Computed values

| Compound | Space group | System | Functional | Remark | Result | measured |
|---|---|---|---|---|---|---|
| Fe9Co2Pd | P4/mmm | - | r2SCAN | - | heat of formation -0.1 eV atom⁻¹ | - |
| zinc-blende aluminum nitride | - | at 9 gigapascals | SCAN+rVV10 | - | V/N 10 A^3/atom | AlN (P63mc) at ambient pressure: volume 10.43 Å³/atom (diffraction) |
| rhombohedral Al$_3$ScO$_6$ | R-3, #148 | - | PBEsol | doubtful: two programs disagree under PBEsol | lowest q = 0 optical phonon frequency ν$_{opt}$ (minus sign if imaginary) 63.23 cm^-1 | - |
| tetragonal MoCo$_2$Ni | P4/mmm, #123 | - | PBEsol | - | V/N 11 A^3/atom | - |
| tetragonal TiNi$_2$Pt | P4/mmm, #123 | - | SevenNet-0 (machine-learned potential) | - | lowest q = 0 optical phonon frequency ν$_{opt}$ (minus sign if imaginary) 91.75 cm^-1 | - |
| tetragonal Cs$_2$MnCl$_5$Br | I4mm, #107 | magnetic configuration: parallel | PBEsol | - | magnetic moment per atom 0.3 μB per atom | - |
| orthorhombic HgSnSeTe | Amm2, #38 | in the unit cell of PbSnSeTe | HSE06 | - | density of electronic states g(E) within roughly 0.2 eV on either side of the Fermi level 0.375 states/eV per atom; Fermi-surface average of v$_F$ 6.064 10⁵ m/s | - |
| cubic VSi | P2$_1$3, #198 | - | PBEsol | - | density of electronic states g(E) within roughly 0.2 eV on either side of the Fermi level 0.494 states/eV per atom; Hill-averaged shear modulus G$_H$ 91.43 GPa; E$_{Hill}$ 236.7 GPa; elastic modulus C$_{11}$ 330.1 GPa; elastic modulus C$_{12}$ 122.9 GPa; elastic modulus C$_{44}$ 84.11 GPa | - |